Computed values

A neutral Si vacancy (site 4 of 6) in SiGe (P1) (24-atom cell) was studied in HSE06, where its total magnetization of the cell equals 0.000 Bohr magnetons and its maximum spin magnetic moment on a single atom equals 0.000 Bohr magnetons.

In experiments on SiO2 (amorphous), the ionisation energy is 9.4 eV. The (100) facet of rutile-type silicon(IV) oxide (16.9 Å thick film) was studied in GGA-PBE, where its ionization potential (IP) equals 8.5 eV.

Within GGA-PBE, a neutral As monovacancy (site 5 of 8) in ordered Al0.375Ga0.625As (P1) (32-site supercell) is found to have a calculated widest DOS gap near the Fermi level E_F of 0.360 eV and a calculated highest occupied to lowest unoccupied eigenvalue gap of 0.000 eV.

Within PET-OMat-S (machine-learned potential), Th2Cu (I4/mcm) is found to have a Voigt–Reuss–Hill shear modulus of 17.66 GPa, a polycrystalline Young's modulus (Hill) of 48.60 GPa, an elastic stiffness constant C11 of 85.97 GPa, an elastic stiffness constant C12 of 67.07 GPa, an elastic stiffness constant C13 of 50.23 GPa and an elastic stiffness constant C33 of 83.94 GPa.

In experiments on bulk Sb2SeTe2 (alloy, R-3m), the band gap is 0.24 eV (300 K, infrared transmission). Within LDA, an isolated sheet of Sb2SeTe2 (R3m) (number of layers: 1) is found to have a calculated electronic band gap of 0.8 eV.

Within GGA-PBEsol, the (11-20) facet of GaTaC2 (R3m) (3.4 Å thick film) is found to have a calculated electronic band gap of 0.8 eV.

A (0001)-oriented film of TaMo4 (around 14 Å thick, {111} surface in the parent cubic setting, substitutional W on the outermost Mo sites) was studied in GGA-PBEsol, where its mean NN distance equals 2.622 Å, its geometric thickness (center to center of the outermost atoms) equals 12.13 Å and its nearest-neighbor distance between a substituted site and the rest of the film equals 2.461 Å.

La2TaNbO8 (C2) was studied in GGA-PBEsol, where its average volume per atom equals 13 A^3/atom.

A (100)-oriented film of gallium sesquioxide (slab thickness of about 12 Å) was studied in PBEsol+D3(BJ), where its calculated smallest valence-to-conduction band gap at the same k-point equals 2.198 eV.

HfTi2VO8 (P2/m) was studied in GGA-PBEsol, where its cell length a equals 4.620 Å, its b equals 3.001 Å, its cell length c equals 9.254 Å, its theoretical density equals 5.865 g/cm^3, its mean NN distance equals 1.953 Å and its conventional unit cell angle β equals 90.07 deg.

Within GGA-PBE, the (010) facet of ordered GaP0.25As0.75 (Cm) (8.0 Å thick film) is found to have a mean NN distance of 2.418 Å, a geometric slab thickness excluding atomic radii of 6.651 Å and a smallest interatomic separation of 2.355 Å.

Within WC, a (0001) film of Lu2O3 (about 12 Å thick, with S for the outermost O) is found to have a calculated electronic band gap of 2.2 eV.

Mg replacing Sc in thortveitite-type scandium pyrosilicate (25% Mg-doped) was studied in HSEsol, where its calculated widest DOS gap near the Fermi level E_F equals 5.677 eV, its calculated highest occupied to lowest unoccupied eigenvalue gap equals 0.000 eV, its total magnetization of the cell equals 1 Bohr magnetons and its maximum spin magnetic moment on a single atom equals 0.212 Bohr magnetons.

A (010)-oriented film of ditantalum pentoxide (slab thickness of about 13 Å) was studied in HSE03, where its ionization potential (IP) equals 6.5 eV.

ordered In0.4Ga0.4Al0.2P (Cm) was studied in PBE+D3, where its average volume per atom equals 23 A^3/atom.

Within r²SCAN+D3(BJ), Sn replacing In (site 3 of 3) in Ag7In3 (P3m1) (16.7% Sn-doped) is found to have a N(E) within ~0.4 eV of E_F of 0.305 states/eV per atom.

Within GGA-PBEsol, the (010) facet of TiVO4 (Cmmm) (9.8 Å thick film) is found to have a work function of 5.3 eV.

Within BLYP, a sheet of Pt4SeS7 (remark: doubtful) is found to have an ionization potential (IP) of 6.1 eV.

The (110) facet of zinc-blende magnesium telluride (6.9 Å thick film) was studied in HSE06, where its ionization potential (IP) equals 6.2 eV.

Within PET-OMat-S+D3(BJ) (machine-learned potential), the (010) facet of HfPdSi (Pnma) (5.8 Å thick film) is found to have a γ_surf of 2.7 J/m^2.

Within rev-vdW-DF2, an isolated sheet of VCrO2Cl2 (Pmm2) (2L) is found to have a mean NN distance of 2.089 Å, a geometric thickness (center to center of the outermost atoms) of 12.90 Å and a mean interlayer distance of 7.780 Å.

Experimentally, CdF2 (fluorite, Fm-3m) has an electron affinity of 4 eV (single crystal, photoemission yield). Within revTPSS, the (111) facet of fluorite cadmium difluoride (9.3 Å thick film) is found to have an electron affinity of 4.8 eV.

Within PBEsol+SOC, Ti2WSi3Ge3 (C2) is found to have a N(E) within ~0.4 eV of E_F of 0.322 states/eV per atom.

Within MEAM (force field), PdNi2 (I4/mmm) is found to have a lowest optical phonon frequency at Γ (imaginary shown as negative) of 145.2 cm^-1.

In experiments on bulk GaInO3 (β-Ga2O3 type, C2/m), the band gap is 3.3 eV (approximate). Within GGA-PBEsol, the (11-20) surface of GaInO3 (R3c) (7.9 Å film) is found to have a calculated smallest valence-to-conduction band gap at the same k-point of 1.419 eV.

Ga3P2As (Cm) was studied in PET-OMat-S (machine-learned potential), where its enthalpy of formation equals -0.4 eV/atom.

The (001) surface of MnS (Fm-3m) (7.4 Å film) was studied in LDA (remark: not the ground state), where its work function equals 4.0 eV.

Within optB86b-vdW, Hf replacing Th in half-Heusler ThPtSn (1 in every 8 substituted) is found to have a calculated widest DOS gap near the Fermi level E_F of 0.610 eV and a calculated highest occupied to lowest unoccupied eigenvalue gap of 0.610 eV.

Within GGA-PBEsol, the (0001) facet of geikielite (magnesium titanium trioxide) (18.5 Å thick film) is found to have a mean NN distance of 1.895 Å, a geometric slab thickness excluding atomic radii of 16.56 Å and a smallest interatomic separation of 1.840 Å.

AgBiBa6N2 (P-6m2) was studied in GGA-PBEsol, where its average volume per atom equals 32 A^3/atom.

Within MACE-MPA-0 (machine-learned potential), Bi substituting for Cd in Lu2CdS4 (I41/amd) (1 in 4) is found to have a substitution energy E_sub of 1.5 eV.

Within rev-vdW-DF2, GeSb2Se4 (R3m) is found to have an average volume per atom of 26 A^3/atom.